| Compound | Space group | Case | Theory | Remark | Result | measured |
|---|---|---|---|---|---|---|
| Cu₅In₃O₄ | Pm, No. 6 | at a pressure of 8 GPa | GGA-PBE | - | density of states within about 0.4 eV of the Fermi energy 0.203 states/eV per atom | - |
| CoCu₈Ni₃ | Pm-3m, No. 221 | biaxially strained by -2.4% in the (110) plane | GGA-PBE | - | density of states within about 0.4 eV of the Fermi energy 0.872 states/eV per atom; spin polarization near the Fermi level -25.59 %; largest atomic spin magnetic moment 1.607 μB; ΔE vs. the undeformed cell 4.495 meV/atom; mean in-plane stress σ_∥ (positive = tensile) -2.515 GPa | - |
| HfV3O8 | Pm | - | GGA-PBEsol | - | density of states within about 0.4 eV of the Fermi energy 0.338 states/eV per atom; spin polarization near the Fermi level 82.24 % | - |
| N₆Ta₃Ti₂W | P3, No. 143 | - | DFT-LDA | - | density of states within about 0.4 eV of the Fermi energy 0.129 states/eV per atom | - |
| MnSe₂ (manganese diselenide) | Pa-3, No. 205 | biaxially strained by +3% in the (001) plane | GGA-PBE | not the ground state | density of states within about 0.4 eV of the Fermi energy 0.697 states/eV per atom; spin polarization near the Fermi level -72.43 %; largest atomic spin magnetic moment 1.215 μB | unstrained MnSe2 (pyrite, Pa-3): ordered moment = 5 μB (for Mn) |
| Si8C7Ge | P3m1 | - | DFT-LDA | - | density of states within about 0.4 eV of the Fermi energy 0.110 states/eV per atom | - |
| Pt4Na7Sb | R3m | on the lattice of Pt4Bi7Sb | WC | - | density of states within about 0.4 eV of the Fermi energy 0.312 states/eV per atom | - |
| MoNb₃O₈ | Cmmm, No. 65 | -3% biaxial strain in (100), no Poisson relaxation | WC | - | density of states within about 0.4 eV of the Fermi energy 0.418 states/eV per atom; spin polarization near the Fermi level -1.29 %; largest atomic spin magnetic moment 1.242 μB | - |
| C₁₂CaLa | P4/mmm, No. 123 | - | DFT-LDA | - | density of states within about 0.4 eV of the Fermi energy 0.688 states/eV per atom | - |
| HfTa3Si8 | Amm2 | - | GGA-PBEsol | - | density of states within about 0.4 eV of the Fermi energy 0.423 states/eV per atom | - |
| Nb₃O₈Zr | Pmm2, No. 25 | - | GGA-PBEsol | doubtful | density of states within about 0.4 eV of the Fermi energy 0.743 states/eV per atom | - |
| Al₄C₄Zr | P-3m1, No. 164 | at a pressure of 16 GPa | LAK | - | density of states within about 0.4 eV of the Fermi energy 0.100 states/eV per atom | - |
| Ge₁₅Pb | P3m1, No. 156 | - | GGA-PBEsol | - | density of states within about 0.4 eV of the Fermi energy 0.113 states/eV per atom | - |
| L11 PdPt | - | - | DFT-LDA | doubtful | density of states within about 0.4 eV of the Fermi energy 1.591 states/eV per atom | - |
| RbFe2Bi2 | I4/mmm | spins ferromagnetic | GGA-PBE | - | density of states within about 0.4 eV of the Fermi energy 0.519 states/eV per atom; spin polarization near the Fermi level 0.52 %; largest atomic spin magnetic moment 2.343 μB | - |
| Co2FeAl | Cmcm | - | DFT-LDA | - | density of states within about 0.4 eV of the Fermi energy 0.466 states/eV per atom; spin polarization near the Fermi level -1.03 %; largest atomic spin magnetic moment 2.861 μB | CoFe0.5Al0.5 (Pm-3m): ordered moment = 2.68 μB (film, 10 nm, for Fe, 300 K, XMCD sum rules) |
| CoIn₃ | P4₂/mnm, No. 136 | biaxially strained by +1.5% in the (001) plane | AM05 | - | density of states within about 0.4 eV of the Fermi energy 0.453 states/eV per atom | - |
| SbSn₂ | P2, No. 3 | - | r²SCAN | doubtful | density of states within about 0.4 eV of the Fermi energy 0.459 states/eV per atom | - |
| Ta2CrC2 | R-3m | spins ferromagnetic | GGA-PBE | - | density of states within about 0.4 eV of the Fermi energy 0.564 states/eV per atom; spin polarization near the Fermi level 53.00 %; largest atomic spin magnetic moment 1.431 μB | - |
| Ge₆Si₅Ta | P-4m2, No. 115 | at a pressure of 6 GPa | vdW-DF | - | density of states within about 0.4 eV of the Fermi energy 0.301 states/eV per atom | - |
| CN₅V₇W | Amm2, No. 38 | [100]–[010] shear strain: +3.6% | GGA-PBE | - | density of states within about 0.4 eV of the Fermi energy 0.573 states/eV per atom; ΔE vs. the undeformed cell 8.110 meV/atom; shear stress component 7.198 GPa | - |
| ordered Li₉Sn₂.₅Si₁.₅ | P3m1, No. 156 | - | r²SCAN | - | density of states within about 0.4 eV of the Fermi energy 0.208 states/eV per atom | - |
| Pb3ZrNb2O9 | P4/mmm | +2% biaxial strain in the (001) plane | AM05 | - | density of states within about 0.4 eV of the Fermi energy 0.318 states/eV per atom | - |
| CoNiSi4 | I41/amd | -0.8% uniaxial strain along [110] | GGA-PBE | - | density of states within about 0.4 eV of the Fermi energy 0.199 states/eV per atom; ΔE vs. the undeformed cell 0.583 meV/atom; uniaxial stress (tension positive) -1.698 GPa | - |